At the r2SCAN level, an interstitial Al atom (Al_i) in Fe5SiB2 in #140 (remark: with one B atom pushed out of its site) shows a voltage for one added Al atom of -0.98 V and a volume that one added Al atom takes up of 14.0 Å³.
According to HSE06, strontium monoaluminate in #227 has a net moment of 0.0 μB per atom.
According to r2SCAN+rVV10, α-caesium antimony chloride in #164 has a volume of 32 Å³ per atom. In experiments on Cs3Sb2Cl9 (P321), the volume is 33.68 Å³/atom (diffraction).
At the a hydrogen-like model (on r2SCAN's band mass) level, I at the Te position (ITe) in Ga2SiTe in #122 (remark: a hydrogen-like estimate) shows a defect's donor level by HSE06, below the conduction-band bottom of 0.01 eV and a defect's deepest level by HSE06, from the nearer band edge of 0.01 eV.
At the HSE06+D3 level, Pb24O23Te in #38 shows a volume of 20 Å³ per atom.
At the r2SCAN level, gadolinium oxytelluride(001) surface in #139 shows an ionization potential of 6.2 eV.
At the HSE06 level, NaLiZnTe2 in #156 shows a calculated band gap of 1.8 eV.
According to r2SCAN, ScNi6Ge4(10-11) surface in #187 (no spin) has a surface energy of 1.6 J/m².
According to HSE06, AgCuZnSnTe4 in I-4 has a calculated least direct gap of 0.43 eV.
According to r2SCAN, PrIrGe in #62 has a bulk modulus of 118 GPa.
At the r2SCAN+rVV10 level, ordered Ge0.75Si0.25 in #115 shows a bulk modulus of 80 GPa.
According to r2SCAN+rVV10, pyrite-type GeN2(100) surface has an ionization potential of 5.2 eV.